NaAlPH in P6_3mc, hexagonal | RPA@r2SCAN | formation energy from the elements -0.6 eV per atom
ZnC4H4Se4 in C2, monoclinic | DFT-PBEsol | formation energy from the elements 0.1 eV per atom
Mg2TeF2 in I4/mmm | PET-MAD-S 1.6 (machine-learned potential) | formation energy from the elements -2.4 eV per atom
In3TePS in P3m1, trigonal | hybrid DFT (HSE06) (remark: doubtful: it includes the strain energy of another functional's geometry) | formation energy from the elements -0.3 eV per atom
PdCuSc2 in Fm-3m, cubic | DFT-PBEsol | formation energy from the elements -0.6 eV per atom
Ti4Si3Pd in P4/mmm, tetragonal | vdW-DF3-opt1 | formation energy from the elements -0.6 eV per atom
Pd2In3 in P-3m1 | hybrid DFT (HSE06) | formation energy from the elements -0.7 eV per atom; vs measured: formation enthalpy = -276.1 kJ/mol (powder, 320 K, tin solution calorimetry)
TiRuSi in I4mm, tetragonal | DFT-PBEsol | formation energy from the elements -0.7 eV per atom